Simulation summary

Q: What does PBEsol give for monoclinic WO3 (P21/c)?
A: The V/N is 13.7 Å³ per atom.
Experiment gives WO3 (P21/c) a volume of 13.22 Å³/atom (diffraction).

Q: What does AM05 give for beta-gallium mononitride?
A: The calculated minimum vertical band gap is 1.827 eV.
Experimentally, GaN (F-43m) has a band gap of 3.3 eV (zincblende, 0 K, direct).

Q: What does LDA give for GeO₄Si (Cmmm) (+1% isotropic strain within the (001) plane)?
A: The orientationally averaged effective hole mass (harmonic average) is 1.289 mₑ, the strain energy per atom is 2.446 meV atom⁻¹ and the average in-plane normal stress (+ tensile, − compressive) is 4.507 GPa.

Task: estimate the PET-OMAD-S (machine-learned potential) result for CN₂NbW₂ (P6̄m2).
Answer: shear modulus (VRH average) 203.7 GPa, Hill Young's modulus EH 511.3 GPa, C11 584.1 GPa, C12 207.8 GPa, C13 211.8 GPa and C33 708.4 GPa

Task: estimate the HSE06@PBE result for MgZnO₂ (magnesium zinc oxide) (P3m1) (+2.4% strain applied along the [0001] axis).
Answer: calculated band-gap energy 3.39 eV
Measurements on MgZnO2 (alloy, P63mc) find a band gap of 4.5 eV (film).

Q: What does PBE give for As₃Ga₆NP₂ (P31m)?
A: The heat of formation is -0.28 eV/atom.

Q: What does PET-OMat-S (machine-learned potential) give for Ag2SeS (R-3m)?
A: The heat of formation is 0.04 eV/atom.

Task: estimate the HSE03 result for SrSnTi₂O₆ (strontium tin titanium oxide) (P4mm).
Answer: calculated band-gap energy 2.10 eV

Task: estimate the PBEsol result for MgZn₂O₃ (magnesium zinc oxide) (Cmc2₁) (Cmc21 atomic arrangement with 44% mixed pairs).
Answer: energy relative to the Cmc21 ordering with 56% unlike pairs 1.363 meV atom⁻¹

Q: What does HSE06 give for GaGe₂Se₅Y (P3m1)?
A: The calculated minimum vertical band gap is 0.930 eV.

Q: What does HSE06 give for a 2D form of MoSe₃TeW?
A: The calculated minimum vertical band gap is 1.848 eV.

Task: estimate the PBE result for NbCo₂P (niobium cobalt phosphide) (I4₁/amd).
Answer: net magnetization 0.00 μB per atom

Q: What does LDA give for cubic perovskite KMgF3 (Pm-3m)?
A: The lowest ω_opt(Γ) (< 0 if imaginary) is 159.5 cm^-1, the mean high-frequency relative permittivity is 2.135, the directionally averaged long-wavelength refractive index is 1.461 and the birefringence (ne − no) is 0.000.
When KMgF3 (Pm-3m) is measured, the electronic permittivity is 1.85 (single crystal, infrared reflectivity at room temperature) and the refractive index is 1.404 (at 632.8 nm).

Task: estimate the r2SCAN result for distrontium copper trioxide (Immm) (+1.5% strain along the [010] axis, no transverse cell relaxation).
Answer: D(E) averaged from about 0.2 eV below to about 0.2 eV above EF 0.116 states/eV per atom, strain energy per atom 1.867 meV atom⁻¹ and uniaxial stress σ (positive in tension) 2.982 GPa

Q: What does PBE give for Hf₂SnO₆ (hafnium tin oxide) (I4/mmm)?
A: The calculated minimum vertical band gap is 1.959 eV.

Q: What does mBJ give for Sr₂InVO₆ (strontium indium vanadium oxide) (Fm3̄m) (remark: doubtful)?
A: The orientationally averaged effective hole mass (harmonic average) is 1.431 mₑ.

Q: What does PBEsol give for tetragonal zircon bismuth vanadium tetraoxide?
A: The static relative permittivity is 35.3.
When BiVO4 (C2/c) is measured, the static permittivity is 68 (ceramic, microwave frequency).

Task: estimate the LDA result for the In-Sn compound In₃Sn (Cmmm) (-0.75% isotropic strain within the (010) plane) (remark: doubtful).
Answer: strain energy per atom 0.863 meV atom⁻¹

Q: What does PBEsol give for the Ta-Co-Ir compound TaCoIr (Imma)?
A: The heat of formation is -0.33 eV/atom.

Q: What does PET-OMat-S+D3(BJ) (machine-learned potential) give for rock-salt barium monosulfide?
A: The V/N is 32.6 Å³ per atom.
Experimentally, it has a volume of 32.58 Å³/atom (diffraction).

Task: estimate the PBEsol result for manganese aluminum (Pm3̄m) (in the MnRh lattice).
Answer: D(E) averaged from about 0.2 eV below to about 0.2 eV above EF 1.054 states/eV per atom, ⟨vF⟩ 2.480 10⁵ m/s, spin polarisation of the electronic states near the Fermi level -69.23 % and highest spin moment of any atom 1.952 μB
In experiments on unstrained MnAl (τ, P4/mmm), the ordered moment is 1.94 μB (for Mn).

Task: estimate the PBE result for Mg₃ZnS₄ (magnesium zinc sulfide) (Pm3̄m) (-1.5% isotropic strain within the (001) plane) (remark: doubtful).
Answer: lowest ω_opt(Γ) (< 0 if imaginary) 30.71 cm^-1

Q: What does AM05 give for CoGeNiSi (Pmm2) (-1.2% isotropic strain within the (010) plane)?
A: The calculated band-gap energy is 0.00 eV.

Task: estimate the r²SCAN+rVV10 result for SSe₃Sn₂ (P6̄m2).
Answer: D(E) averaged from about 0.4 eV below to about 0.4 eV above EF 0.314 states/eV per atom